## Ge2Si9C in P3m1
GFN1-xTB (tight binding) results
elastic stiffness c44: 30.81 GPa

## Mn2ZrTiO6 in R3
rigid-ion Morse (force field) results
elastic stiffness c44: 51.12 GPa
ν_VRH: 0.294
longitudinal sound velocity v_l (polycrystalline): 6.888 km s⁻¹
transverse wave speed c_T in a polycrystalline solid: 3.720 km s⁻¹
Debye temperature from elastic constants: 541.0 K

## ScInN2 in P4/nmm
PET-OMAD-S (machine-learned potential) results
elastic stiffness c44: 120.0 GPa
ν_VRH: 0.245
longitudinal sound velocity v_l (polycrystalline): 7.122 km s⁻¹
transverse wave speed c_T in a polycrystalline solid: 4.138 km s⁻¹
Debye temperature from elastic constants: 599.3 K

## NaCuAs in P63/mmc
SevenNet-l3i5 (machine-learned potential) results
elastic stiffness c44: 14.41 GPa
ν_VRH: 0.318
longitudinal sound velocity v_l (polycrystalline): 3.901 km s⁻¹
transverse wave speed c_T in a polycrystalline solid: 2.014 km s⁻¹
Debye temperature from elastic constants: 244.4 K

## ordered InP0.5Sb0.5 in P-4m2
SevenNet-l3i5 (machine-learned potential) results
elastic stiffness c44: 24.11 GPa
ν_VRH: 0.302
estimated Vickers hardness (empirical correlation): 3.056 GPa
longitudinal sound velocity v_l (polycrystalline): 3.754 km s⁻¹
transverse wave speed c_T in a polycrystalline solid: 2.000 km s⁻¹
Debye temperature from elastic constants: 210.9 K

## AlIn3SbN3 in R3m
MACE-MPA-0 (machine-learned potential) results
elastic stiffness c44: 34.75 GPa

## MnPtGe in P42/mmc
MACE-MPA-0 (machine-learned potential) results
elastic stiffness c44: 29.32 GPa
ν_VRH: 0.405
longitudinal sound velocity v_l (polycrystalline): 3.949 km s⁻¹
transverse wave speed c_T in a polycrystalline solid: 1.575 km s⁻¹
Debye temperature from elastic constants: 202.3 K

## GaBNSb in P-6m2
PBE+D3(BJ) results
elastic stiffness c44: 4.48 GPa
ν_VRH: 0.292

## TiW3CN3 in P3m1
PET-OMat-S (machine-learned potential) results
elastic stiffness c44: 125.2 GPa
ν_VRH: 0.276
longitudinal sound velocity v_l (polycrystalline): 6.465 km s⁻¹
transverse wave speed c_T in a polycrystalline solid: 3.595 km s⁻¹
Debye temperature from elastic constants: 547.0 K

## Sc2Ga2As3N in I4/mmm
MACE-MPA-0 (machine-learned potential) results
elastic stiffness c44: 33.00 GPa

## Cr in Im-3m
r2SCAN results
elastic stiffness c44: 109.9 GPa
ν_VRH: 0.285
longitudinal sound velocity v_l (polycrystalline): 7.880 km s⁻¹
transverse wave speed c_T in a polycrystalline solid: 4.320 km s⁻¹
Debye temperature from elastic constants: 641.0 K
expt.: C44 100.8 GPa (single crystal, 300 K), Poisson's ratio 0.21 (bcc), longitudinal speed of sound 6850 m/s (A2 (bcc), 323 K), transverse speed of sound 4005 m/s (293 K), Debye temperature 630 K (calorimetric, low-temperature limit)

## Sc4IrCuZn2 in R-3m
PET-MAD-S 1.6 (machine-learned potential) results
elastic stiffness c44: 41.02 GPa
ν_VRH: 0.283
longitudinal sound velocity v_l (polycrystalline): 4.748 km s⁻¹
transverse wave speed c_T in a polycrystalline solid: 2.611 km s⁻¹
Debye temperature from elastic constants: 333.4 K

## Mg4PI5 in P-62m
PET-OMAD-S (machine-learned potential) results
elastic stiffness c44: 14.31 GPa
ν_VRH: 0.365

## Sr3SnTiO7 in I4mm
rigid-ion Morse (force field) results
elastic stiffness c44: 57.43 GPa
ν_VRH: 0.276
longitudinal sound velocity v_l (polycrystalline): 6.348 km s⁻¹
transverse wave speed c_T in a polycrystalline solid: 3.531 km s⁻¹
Debye temperature from elastic constants: 488.2 K

## wurtzite InSb in P63mc
PBEsol results
remark: doubtful
elastic stiffness c44: 16.12 GPa
ν_VRH: 0.311
estimated Vickers hardness (empirical correlation): 2.826 GPa
longitudinal sound velocity v_l (polycrystalline): 3.493 km s⁻¹
transverse wave speed c_T in a polycrystalline solid: 1.830 km s⁻¹
Debye temperature from elastic constants: 186.0 K
expt.: InSb (F-43m): Poisson's ratio 0.298 (isotropic average of measured elastic constants), Knoop hardness 2.2 GPa, longitudinal speed of sound 3.59 km/s (293 K), transverse speed of sound 1.91 km/s (293 K); InSb (zincblende, F-43m): Debye temperature 200 K (from elastic constants)

## NdSH in P4/nmm
PBE results
elastic stiffness c44: 49.45 GPa
largest single-site spin moment (m_max): 2.945 μB
ν_VRH: 0.246
longitudinal sound velocity v_l (polycrystalline): 4.737 km s⁻¹
transverse wave speed c_T in a polycrystalline solid: 2.750 km s⁻¹
Debye temperature from elastic constants: 356.5 K

## Ge5Si in P-3m1
PW91 results
elastic stiffness c44: 41.44 GPa
ν_VRH: 0.204
estimated Vickers hardness (empirical correlation): 6.859 GPa
longitudinal sound velocity v_l (polycrystalline): 5.142 km s⁻¹
transverse wave speed c_T in a polycrystalline solid: 3.137 km s⁻¹
Debye temperature from elastic constants: 360.3 K

## ordered PbS0.5Se0.5 in R-3m
SevenNet-0 (machine-learned potential) results
elastic stiffness c44: 33.54 GPa
ν_VRH: 0.300
longitudinal sound velocity v_l (polycrystalline): 3.107 km s⁻¹
transverse wave speed c_T in a polycrystalline solid: 1.660 km s⁻¹
Debye temperature from elastic constants: 180.6 K

## ordered Sn1.5Ge0.5C in P3m1
PET-OMat-S (machine-learned potential) results
elastic stiffness c44: 35.09 GPa
ν_VRH: 0.299
estimated Vickers hardness (empirical correlation): 5.192 GPa
longitudinal sound velocity v_l (polycrystalline): 4.410 km s⁻¹
transverse wave speed c_T in a polycrystalline solid: 2.360 km s⁻¹
Debye temperature from elastic constants: 287.7 K

## Fe in Fm-3m
PBE results
remark: doubtful
elastic stiffness c44: 246.1 GPa
ν_VRH: 0.244
longitudinal sound velocity v_l (polycrystalline): 7.585 km s⁻¹
transverse wave speed c_T in a polycrystalline solid: 4.415 km s⁻¹
Debye temperature from elastic constants: 669.8 K
expt.: Fe (Im-3m): longitudinal speed of sound 5960 m/s, transverse speed of sound 3.23 km/s (293 K, isotropic solid), Debye temperature 464 K (300 K, from elastic constants); Fe (α): Poisson's ratio 0.29 (298 K, isotropic solid)

## ordered W0.5Mo0.5O2 in P-6m2
PET-MAD-S 1.6+D3(BJ) (machine-learned potential) results
elastic stiffness c44: 12.21 GPa
ν_VRH: 0.222

## rocksalt NaBr in Fm-3m
r2SCAN results
elastic stiffness c44: 10.85 GPa
ν_VRH: 0.247
longitudinal sound velocity v_l (polycrystalline): 3.552 km s⁻¹
transverse wave speed c_T in a polycrystalline solid: 2.057 km s⁻¹
Debye temperature from elastic constants: 228.4 K
expt.: C44 10.15 GPa (NaCl type, single crystal, 298 K, adiabatic), Poisson's ratio 0.27 (single crystal, 300 K, isotropic average of handbook single-crystal elastic constants), longitudinal speed of sound 3.33 km/s (NaCl structure, polycrystal, derived from elastic constants and density, VRH average), transverse speed of sound 1.912 km/s (NaCl structure, polycrystal, derived from elastic constants and density, VRH average), Debye temperature 225 K (measured at about half the Debye temperature)

## ordered Si0.5Ge0.5 in P-3m1
Tersoff (force field) results
elastic stiffness c44: 49.71 GPa

## CaSnHf2O6 in P4/mmm
SevenNet-l3i5 (machine-learned potential) results
elastic stiffness c44: 58.88 GPa
ν_VRH: 0.291
longitudinal sound velocity v_l (polycrystalline): 6.151 km s⁻¹
transverse wave speed c_T in a polycrystalline solid: 3.340 km s⁻¹
Debye temperature from elastic constants: 460.1 K

## Rb6BiAs in P4/mmm
PBE results
remark: doubtful
elastic stiffness c44: 8.73 GPa
ν_VRH: 0.293
longitudinal sound velocity v_l (polycrystalline): 2.059 km s⁻¹
transverse wave speed c_T in a polycrystalline solid: 1.114 km s⁻¹
Debye temperature from elastic constants: 104.9 K

## InScO3 in R3
MACE-MPA-0 (machine-learned potential) results
elastic stiffness c44: 49.15 GPa

## Na4CdTl3 in P-4m2
PET-OMAD-S (machine-learned potential) results
elastic stiffness c44: 19.38 GPa

## Al3As2P in P3m1
PET-MAD-S 1.6 (machine-learned potential) results
elastic stiffness c44: 36.90 GPa
ν_VRH: 0.254
estimated Vickers hardness (empirical correlation): 6.348 GPa
longitudinal sound velocity v_l (polycrystalline): 6.236 km s⁻¹
transverse wave speed c_T in a polycrystalline solid: 3.581 km s⁻¹
Debye temperature from elastic constants: 422.0 K

## FeIn2TiO6 in P-6m2
PET-OMat-S (machine-learned potential) results
elastic stiffness c44: 69.86 GPa

## LiRhGa2 in Fm-3m
LDA results
elastic stiffness c44: 89.89 GPa
ν_VRH: 0.357

## InN
PET-OMAD-S+D3(BJ) (machine-learned potential) results
elastic stiffness c44: 43.03 GPa
ν_VRH: 0.344
estimated Vickers hardness (empirical correlation): 7.313 GPa
longitudinal sound velocity v_l (polycrystalline): 5.380 km s⁻¹
transverse wave speed c_T in a polycrystalline solid: 2.626 km s⁻¹
Debye temperature from elastic constants: 354.3 K
expt.: Knoop hardness 1140 kgf/mm² (wurtzite), Debye temperature 660 K (wurtzite, calorimetric, calorimetry); InN (P63mc): C44 55 GPa (film, grazing-incidence inelastic x-ray scattering)

## CsCl-type YZn
PBEsol results
elastic stiffness c44: 47.29 GPa
ν_VRH: 0.277
longitudinal sound velocity v_l (polycrystalline): 4.401 km s⁻¹
transverse wave speed c_T in a polycrystalline solid: 2.443 km s⁻¹
Debye temperature from elastic constants: 290.2 K
expt.: C44 47.3 GPa (single crystal, single-crystal measurement), Debye temperature 306.8 K (single crystal, from elastic constants, single-crystal elastic constants)